Simulation summary

formula	symmetry	system	functional	cell volume per atom [Å³ per atom]	measured
CdZn2O3	P3m1	-	DFT-PBE	13.8	-
In3Ga5N8	No. 156	-	DFT-PBE	13.4	-
HfWO4	No. 14	uniaxially strained by +1% along [010]	DFT (LDA)	11.6	-
WS2	P63/mmc	+1% uniaxial strain along [11-20]	PET-OMAD-S+D3(BJ) (machine-learned potential)	16.6	unstrained WS2 (P63/mmc): volume 17.68 Å³/atom (diffraction)
FeNiP2Br2	No. 6	biaxially strained by -1.2% in the (001) plane	DFT-PBEsol	16.4	-
1T-TiTe2	No. 164	-	DFT (LDA)	24.3	volume 26.76 Å³/atom (diffraction)
Hg2Zn6S7Se	No. 156	biaxially strained by +2% in the (11-20) plane	DFT-PBE	22.6	-
PtPdSi	No. 216	uniaxially strained by -1.5% along [001]	DFT-r2SCAN	15.4	-
SnSi2O6	No. 5	-	MACE-MPA-0+D3(BJ) (machine-learned potential)	14.1	-
InGa3O6	No. 146	biaxially strained by -2% in the (0001) plane	DFT-PBEsol	10.2	-
SiGe	No. 164	-	GFN1-xTB (tight binding)	23.1	-
PbSnS2	No. 156	-	rev-vdW-DF2	31.6	-
In5AlP6	No. 6	biaxially strained by +1% in the (001) plane	PET-MAD-S 1.6+D3(BJ) (machine-learned potential)	24.8	-
Heusler MnFe2Al	Fm-3m	-	MACE-MPA-0 (machine-learned potential)	11.6	-
PdCd3	Pm-3m	-	DFT-r2SCAN	18.6	-
AuSn8Sb	No. 21	at p = 2 GPa	DFT-r2SCAN	26.6	-